| compound | space group | case | theory | remark | ω_max(Γ) [cm-1] | lab value |
|---|---|---|---|---|---|---|
| HfCuRhIn | F-43m | - | DFT (PBEsol) | without LO-TO splitting | 172 | - |
| RbLiZnS2 | C2/c | - | DFT (r2SCAN) | without LO-TO splitting | 365 | - |
| chalcopyrite silver selenogallate | - | uniaxial [110] strain of +1.6% | DFT (PBEsol) | without LO-TO splitting | 237 | unstrained AgGaSe2 (I-42d): highest zone-centre phonon 252 cm⁻¹ (by infrared spectroscopy) |
| CuAgB2S2Se2 | C2, monoclinic | +1.6% biaxial strain parallel to (010), zero out-of-plane strain | DFT (r2SCAN) | without LO-TO splitting | 623 | - |
| Ca2Co3Pt | R-3m, rhombohedral | - | MACE-MPA-0 (machine-learned potential) | without LO-TO splitting | 203 | - |
| Ga2Sb | P6_3/mmc, hexagonal | - | DFT (PBEsol) | without LO-TO splitting | 142 | - |
| cadmium carbodiimide (CdCN2) | I-4m2, tetragonal | - | DFT (r2SCAN) | without LO-TO splitting | 2076 | - |
| MgCdZn4S6 | Pmm2, orthorhombic | - | PET-OMat-S+D3(BJ) (machine-learned potential) | without LO-TO splitting | 407 | - |
| Sc2Se | I4/mmm, tetragonal | in the unit cell of Sc2Te | hybrid DFT (HSE06) | without LO-TO splitting | 294 | - |
| HfRuI6 | P-31m | -1.5% biaxial strain in the (0001) plane | r²SCAN+D3(BJ) | without LO-TO splitting | 199 | - |
| C54-titanium disilicide | - | uniaxial [100] strain of +1.2% | MACE-MPA-0 (machine-learned potential) | without LO-TO splitting | 365 | - |
| Ag3InSb2 | I4/mmm, tetragonal | - | DFT (r2SCAN) | without LO-TO splitting | 168 | - |
| wolframite-type ScTaO4 | P2/c | +2% uniaxial strain along [100] | r²SCAN+D3(BJ) | without LO-TO splitting | 830 | - |
| 1T-hafnium(IV) selenide | - | uniaxial [11-20] strain of -1.5% | rev-vdW-DF2 | without LO-TO splitting | 218 | - |
| Ga2NSb | Pmc21 | at 2 GPa | MACE-MPA-0 (machine-learned potential) | doubtful: it relaxed to a cell whose proportions differ from the given one's by over 8%; without LO-TO splitting | 371 | - |
| Ca2BeSbBi | Cmc21 | - | DFT (r2SCAN) | without LO-TO splitting | 368 | - |
| PbHg2S3 | Cc, monoclinic | in the unit cell of CdHg2S3 | PET-OMat-S (machine-learned potential) | doubtful: a control may not isolate what it is meant to, or may not be quite as described; without LO-TO splitting | 344 | - |
| Cu8Co | I4/mmm, tetragonal | - | PET-OMat-S (machine-learned potential) | without LO-TO splitting | 229 | - |
| AgIn2SnBi | P3m1, trigonal | - | DFT (PBEsol) | without LO-TO splitting | 135 | - |
| LuNbO4 | F-43m | - | SevenNet-0 (machine-learned potential) | without LO-TO splitting | 957 | - |
| MgB2GeN4 | I-42m, tetragonal | uniaxial [100] strain of +1.2% | DFT (PBEsol) | without LO-TO splitting | 918 | - |
| ordered AgBa0.5Sr0.5Sb | P-4m2, tetragonal | - | DFT (r2SCAN) | without LO-TO splitting | 155 | - |
| ordered Ga0.2Al0.8As0.2Sb0.8 | R3m, rhombohedral | +3% biaxial strain parallel to (0001), zero out-of-plane strain | DFT (r2SCAN) | without LO-TO splitting | 346 | - |
| WAlO4 | Cmmm, orthorhombic | +1% (001) biaxial strain | PET-OMAD-S (machine-learned potential) | without LO-TO splitting | 840 | - |
| palladium(IV) oxide (PdO2) | P6_3mc, hexagonal | +0.5% (0001) biaxial strain | rev-vdW-DF2 | without LO-TO splitting | 580 | - |
| carbon dioxide (CO2) | R-3c, rhombohedral | - | optPBE-vdW | without LO-TO splitting | 2349 | CO2 (alpha-CO2 (cubic), Pa-3): highest zone-centre phonon 2344 cm⁻¹ (film, 65 K, infrared transmission spectroscopy) |
| CaZr2SeO8 | Cmmm, orthorhombic | in the unit cell of CaZr2TeO8 | MACE-MPA-0 (machine-learned potential) | without LO-TO splitting | 670 | - |
| CuAgAl2S2Se2 | P1, triclinic | - | MACE-MPA-0 (machine-learned potential) | without LO-TO splitting | 397 | - |
| PtCu2Zn3 | P4/mmm | - | hybrid DFT (HSE06) | without LO-TO splitting | 204 | - |
| ScGeSbTe4 | R3m, rhombohedral | +1.5% (0001) biaxial strain | rVV10 | without LO-TO splitting | 215 | - |
| ScZr4Al | Cmmm | - | PET-MAD-S 1.6 (machine-learned potential) | without LO-TO splitting | 251 | - |
| K2CaTa2O7 | I4/mmm | - | MACE-MPA-0 (machine-learned potential) | without LO-TO splitting | 789 | - |